monoclinic NbMoS2Se2 in Pm, #6 by PET-MAD-S 1.6 (machine-learned potential) (remark: doubtful: it includes the strain energy of another functional's geometry) → formation energy per atom -1.0 eV/atom
trigonal WMo3Se5Te3 in P3m1, #156 by DFT (PBE) (remark: doubtful: it includes the strain energy of another functional's geometry) → formation energy per atom -0.4 eV/atom
orthorhombic Al3AsSb2 in Imm2, #44 by DFT (PBE) → formation energy per atom -0.3 eV/atom
trigonal InGa3S4 in P3m1, #156 by PBE+D3(BJ) → formation energy per atom -0.7 eV/atom
VSnSe4 in P-3m1 by MACE-MPA-0 (machine-learned potential) (remark: doubtful: it includes the strain energy of another functional's geometry) → formation energy per atom -0.4 eV/atom
orthorhombic Nb2O5 in Cmmm, #65 by SevenNet-l3i5 (machine-learned potential) → formation energy per atom -2.5 eV/atom [lab value: Nb2O5 (phase not stated): formation enthalpy = -462.96 kcal/mol (298 K)]
α-GeTe in R3m, #160 by WC → formation energy per atom -0.1 eV/atom [lab value: formation enthalpy = -49.6 kJ/mol (at 298 K)]
trigonal Ti3SSe5 in P3m1, #156 by PBE+D3(BJ) → formation energy per atom -1.2 eV/atom
monoclinic Zr2Sn3Se10 in C2/m, #12 by PBE+D3(BJ) → formation energy per atom -0.7 eV/atom
cubic RhCu in Pm-3m, #221 by DFT (PBE) → formation energy per atom 0.2 eV/atom
orthorhombic AlPTe4 in I222, #23 by DFT (PBEsol) (remark: doubtful: it includes the strain energy of another functional's geometry) → formation energy per atom 0.0 eV/atom
orthorhombic Ba3SrSn4O12 in Pmm2, #25 by DFT (PBEsol) → formation energy per atom -2.3 eV/atom
trigonal TiCoNiSi6 in P3m1, #156 by DFT (r2SCAN) (remark: doubtful: it includes the strain energy of another functional's geometry) → formation energy per atom -0.4 eV/atom
rhombohedral KNbO3 in R3m, #160 by DFT (PBE) → formation energy per atom -2.6 eV/atom [lab value: KNbO3 (orthorhombic perovskite, Amm2): formation enthalpy = -1336 kJ/mol (powder, 298 K, oxide melt solution calorimetry with thermochemical cycle)]
monoclinic PbGeO2 in Cm, #8 by DFT (LDA) (remark: doubtful: it includes the strain energy of another functional's geometry) → formation energy per atom -1.1 eV/atom
rhombohedral FeCoO3 in R-3, #148 by PBE+rVV10L (remark: doubtful: it includes the strain energy of another functional's geometry) → formation energy per atom -1.2 eV/atom
tetragonal Ni4GaAl3 in P4/mmm, #123 by DFT (PBE) (remark: doubtful: it includes the strain energy of another functional's geometry) → formation energy per atom -0.6 eV/atom
Nb4Se5Te3 in P3m1 by PBE+D3(BJ) → formation energy per atom -0.7 eV/atom
La2CoHfO6 in P4/mmm by DFT (PBEsol) → formation energy per atom -2.9 eV/atom
Bi2RuFeO6 in Cm by RPBE (remark: doubtful: it includes the strain energy of another functional's geometry) → formation energy per atom -0.9 eV/atom
cubic Ni3Sn in Fm-3m, #225 by MACE-MPA-0 (machine-learned potential) → formation energy per atom -0.1 eV/atom [lab value: Ni3Sn (LT, P63/mmc): formation enthalpy = -0.258 eV/atom (298 K, nominal composition Ni0.74Sn0.26, tin solution calorimetry)]
GaSbSeTe2 in Imm2 by DFT (PBE) → formation energy per atom -0.1 eV/atom
orthorhombic InB5N4P2 in Amm2, #38 by PBE+D3(BJ) → formation energy per atom 0.0 eV/atom
TaV2 Laves phase in Fd-3m, #227 by DFT (PBE) → formation energy per atom -0.1 eV/atom